{"formula": "calcite-type GaBO₃", "sg": "R-3c", "case": "+1.6% [0001] uniaxial strain", "xc": "DFT-LDA", "atomic volume [A^3/atom]": 8.6, "measured": "unstrained GaBO3 (R-3c): volume = 8.53 Å³/atom (100 K, diffraction)"}
{"formula": "Cu₂PbGe₃As₆", "sg": "P1", "xc": "optB86b-vdW", "DOS near EF (about ±0.4 eV) [states/eV per atom]": 0.159}
{"formula": "CaAgBi", "sg": "P6₃mc", "xc": "HISS", "calculated energy gap [eV]": 0.25}
{"formula": "WMoN", "sg": "P4/nmm", "xc": "DFT (r2SCAN)", "remark": "without LO-TO splitting", "highest optical phonon frequency at Γ [cm^-1]": 591}